Simulation summary

formula, symmetry, case, method, result, measured
Zr2VGe3Sb3, P4/nmm, -, r2SCAN, net magnetic moment 0.00 μB per atom, -
CuFe2CrS5, Pm, -, r2SCAN, largest atomic moment 3.46 μB; magnetisation 0.00 T; size of the spin polarisation at Fermi level 0.0 %; lead of parallel spins over the best other order -188 meV per magnetic atom, -
B2 Co1, Pnma, -, r2SCAN, volume 7.2 Å³ per atom, -
Ca2 Co1 Ga1 O5, C2, -, r2SCAN, largest atomic moment 2.80 μB; magnetisation 0.22 T; lead of parallel spins over the best other order 4 meV per magnetic atom, -
Mg2 O5 Te1, C2/c, -, diffusion Monte Carlo on cohesion (with LDA's fixed nodes), cohesive energy by diffusion Monte Carlo 4.40 eV per atom, -
O3 Pb2, P21/c, -, r²SCAN+rVV10, bulk modulus 86 GPa, -
B4 Cr2 Si1 V1, Pmmm, -, PBE, formation energy -0.55 eV per atom, -
Mg1 O4 Sr1 Ti1, I-4, -, r²SCANh, formation energy -3.14 eV per atom, -
F4 Mg1 Na2, Pbam, -, HSE06, calculated least direct gap 8.84 eV, -
Pd1 Rb1 Sb1, Cmcm, -, r²SCAN+rVV10, density 4.96 g/cm³; energy above competing phases 190 meV/atom; cohesive energy 3.03 eV/atom, -
CsUO3Cl, C2/m, -, r2SCAN, shear modulus 11 GPa; Young's modulus 29 GPa, -
Os1 V1, Pm-3m, -, PBE, largest atomic moment 0.10 μB; magnetisation 0.04 T; size of the spin polarisation at Fermi level 7 %; lead of parallel spins over the best other order 0.0 meV per magnetic atom, -
Fe3Pd, Fm-3m, -, r2SCAN, net magnetic moment 2.31 μB per atom, -
Co4 Sc3 Si8 Zr5, Pm, -, PBEsol, formation energy -0.94 eV per atom, -
Rb2GeTeO6, R3, -, r2SCAN, density 5.01 g/cm³; energy above competing phases 29 meV/atom; cohesive energy 4.07 eV/atom, -
Ag2 Cl6 U1, P-6, -, r²SCAN+rVV10, bulk modulus 49 GPa, -
K1 Li2 Nb1 O4, I-42m, -, "an optimally tuned hybrid (PBE-based, with a spin-orbit correction)", "calculated excess of the least direct gap over the band gap, by the optimally tuned hybrid 0.47 eV", -
Co2 Ge1 Li1 O5, P-1, -, r²SCAN+U, formation energy -1.65 eV per atom, -
Co1 Cs2 I4, Pnma, -, r²SCAN+rVV10, largest atomic moment 2.44 μB; magnetisation 0.00 T; lead of parallel spins over the best other order -6 meV per magnetic atom, -
Nb1 O4 V1, P212121, -, HSE06+D3, calculated least direct gap 1.85 eV; density 5.13 g/cm³, -
KOH·4H2O, I41md, no spin, r²SCAN+rVV10, formation energy -1.16 eV per atom, -
BaAlF5, Cmcm, -, r2SCAN, density 4.21 g/cm³; energy above competing phases 23 meV/atom; cohesive energy 5.48 eV/atom, "BaAlF5 (α, orthorhombic, P212121): density = 4.53 g/cm³ (powder)"
Ti5SiAs2, Amm2, -, r2SCAN, density 5.54 g/cm³; energy above competing phases 25 meV/atom; cohesive energy 5.15 eV/atom; states at Fermi level 0.89 per eV per atom, -
Al2 B1 F3 O3, P321, -, r2SCAN, volume 8.7 Å³ per atom, -
CsCuHgSe2, I-4m2, -, HSE06, calculated least direct gap 1.36 eV, -
Ag1 F6 Hf1 Rb1, Cc, -, r2SCAN, density 6.27 g/cm³; energy above competing phases 16 meV/atom; cohesive energy 4.94 eV/atom, -
CsZnAs, P-6m2, -, r²SCAN+rVV10, formation energy -0.58 eV per atom, -
3R-CuCrO2, -, -, r²SCAN+rVV10, net magnetic moment 0.00 μB per atom, -
Cr1 F6 Mn1 Na1, P-31c, -, PBE, volume 12.7 Å³ per atom, Cr1 F6 Mn1 Na1 (P321): volume = 12.98 Å³/atom (diffraction)
Ga6 Mg1 Ti1, Fm-3m, -, r2SCAN, density 6.24 g/cm³; energy above competing phases 133 meV/atom; cohesive energy 3.05 eV/atom; states at Fermi level 0.53 per eV per atom, -
H1 O4 V2, Pmc21, -, r²SCAN+U+rVV10, formation energy -2.21 eV per atom, -
Pt3 Sb4 Th3, I-43d, -, r2SCAN, net magnetic moment 0.00 μB per atom, -